[DFT (PBEsol)] scheelite LaNbO4, uniaxially strained by -1.5% along [001]: mean atomic volume = 13.7 Å^3/atom [observed: unstrained LaNbO4 (C2/c): volume = 13.95 Å³/atom (diffraction)]
[PBEsol+DMFT] Mn2InGe in P4/mmm: largest local d moment surviving at long times in the paramagnet = 2.064 Bohr magnetons, highest instantaneous on-site magnetic moment of the d electrons = 2.692 Bohr magnetons
[SCAN0] beta-CuCNS in P6_3mc, No. 186, (10-10) biaxial strain, ε_∥ = +1%, ε_⊥ = 0: theoretical VBM–CBM gap = 4.19 eV [observed: unstrained CuCNS (P63mc): band gap = 3.6 eV]
[hybrid DFT (HSE06)] AgLaSn in P6_3/mmc, No. 194: mean atomic volume = 27.1 Å^3/atom
[SevenNet-l3i5 (machine-learned potential)] La2InGa3Al4 in Amm2, -0.8% uniaxial strain along [001]: mean atomic volume = 21.6 Å^3/atom
[AM05] ordered NiSn1.25Ge0.75 in P-43m, No. 215: mixing enthalpy with respect to Fm-3m NiSn2 and Fm-3m NiGe2 = 35.24 meV per atom
[DFT (PBEsol)] RbMgAuS2 in Cmme, No. 67: mean atomic volume = 24.9 Å^3/atom
[r2SCAN+SOC] K2CdGeS4 in I-4, No. 82: m_e* = 0.38 mₑ
[DFT (PBEsol)] CoNi in R-3m, No. 166: magnetic moment = 1.14 Bohr magnetons per atom [observed: Co0.5Ni0.5 (alloy, fcc, Fm-3m): saturation moment per atom = 1.173 μB (298 K)]
[DFT (LDA)] Ti2GeSi3 in Pmm2: formation energy = -0.45 eV/atom
[optB88-vdW] ZrPt2Se4Te2 in P3m1: mean atomic volume = 25.1 Å^3/atom
[MACE-MPA-0 (machine-learned potential)] CuZrP2 in P4/nmm, No. 129: bulk modulus B_0 = 141 GPa